First-principles data

According to r2SCAN, orthorhombic Y-Mg-Zn compound YMg<sub>4</sub>Zn<sub>2</sub> (space group Cmmm, orthorhombic) has a colour CIELAB (L*) of 87, a colour CIELAB (a*) of -1, a colour CIELAB (b*) of -4 and a colour CIELAB (C*) of 4. At the r2SCAN level, orthorhombic Ba-Mg-Cu compound BaMg<sub>4</sub>Cu (space group Pmma, orthorhombic) shows an elastic constant (C11) of 52.6 GPa, an elastic constant (C12) of 25.2 GPa, an elastic constant (C13) of 20.0 GPa, an elastic constant (C22) of 45.3 GPa, an elastic constant (C23) of 22.2 GPa and an elastic constant (C33) of 35.9 GPa. According to r2SCAN, monoclinic Ca-La-Co compound Ca<sub>3</sub>La<sub>4</sub>Co<sub>2</sub> (space group C2/m, monoclinic) has a mean Bader basin volume (Ca) of 34.4 Å³, a mean Bader basin volume (La) of 40.2 Å³ and a mean Bader basin volume (Co) of 29.1 Å³. At the r²SCAN+rVV10 level, Rb2Pb2PaS6 (space group C2/m) shows a mean Bader charge (Rb) of 0.83 e, a mean Bader charge (Pb) of 1.11 e, a mean Bader charge (Pa) of 2.34 e and a mean Bader charge (S) of -1.04 e. At the r2SCAN level, monoclinic CaCu<sub>6</sub>Ga<sub>3</sub>O<sub>21</sub>Sr<sub>6</sub>Y<sub>2</sub> (space group Cc, monoclinic) shows a calculated band gap of 0.00 eV. According to r²SCAN+U, monoclinic Ni<sub>2</sub>Pt<sub>3</sub>O<sub>8</sub> (nickel platinum oxide) (space group C2/m, monoclinic) has a Neel temperature of 24 K, a mean field temperature of 37 K, a Curie Weiss temperature of -35 K, a magnon bandwidth of 10 meV, a fastest magnon speed of 4.0 km/s and a slowest magnon speed of 2.6 km/s. At the r2SCAN level, orthorhombic scandium sesquiselenide (Sc<sub>2</sub>Se<sub>3</sub>) (space group Immm, orthorhombic) shows a bulk over shear modulus of 1.48, a longitudinal sound speed of 4.73 km/s, a transverse sound speed of 2.82 km/s, a mean sound speed of 3.12 km/s, a Debye temperature of 320 K and a minimum lattice thermal conductivity of 0.68 W/(m K). At the r2SCAN level, orthorhombic Fe-Co-Ni compound FeCoNi<sub>2</sub> (space group Cmmm, orthorhombic) shows an interband ε2 (3 eV) of 16 and an interband ε2 (5 eV) of 4.5. According to r²SCAN+rVV10 shifted to the HSE06 gap, CsBaCuBr4 (space group P21/m) has a refractive index at 589 nm (along b) of 1.85, a refractive index at 589 nm (at 38° from a) of 1.86 and a refractive index at 589 nm (at 14° from c) of 1.89. Experimentally, Na2Al2Si3O10·2H2O (Fdd2) has a volume of 12.21 Å³/atom (diffraction). At the r2SCAN level, natrolite (Na<sub>2</sub>Al<sub>2</sub>Si<sub>3</sub>O<sub>10</sub>·2H<sub>2</sub>O) shows a volume of 12.2 Å³ per atom. At the r²SCAN+rVV10 shifted to the HSE06 gap level, Y2GeCl2 (space group P-3m1) shows a refractive index at 589 nm (across c) of 2.06 and a refractive index at 589 nm (along c) of 3.19. According to r2SCAN, monoclinic Sr<sub>3</sub>Ir<sub>2</sub>O<sub>7</sub> (strontium iridium oxide) (space group P2/c, monoclinic) has an elastic constant (C44) of 93.4 GPa, an elastic constant (C55) of 57.2 GPa, an elastic constant (C66) of 34.2 GPa, an elastic constant (C15) of 20.4 GPa, an elastic constant (C25) of -11.6 GPa and an elastic constant (C35) of -0.4 GPa. According to r²SCAN+U, monoclinic La<sub>2</sub>MgMnO<sub>6</sub> (lanthanum magnesium manganese oxide) (space group C2/m, monoclinic) has a calculated least direct gap of 3.07 eV. According to r²SCAN+U, trigonal PbCrReO<sub>6</sub> (lead chromium rhenium oxide) (space group P312, trigonal) has a formation energy of -1.90 eV per atom. According to HSE06, monoclinic GeSe<sub>6</sub>Ti (space group C2/m, monoclinic) has a calculated band gap of 0.92 eV. At the r2SCAN level, trigonal Mg-Pd-Pt compound Mg<sub>6</sub>PdPt<sub>2</sub> (space group P-3m1, trigonal) shows a states at the Fermi level of 0.34 per eV per atom.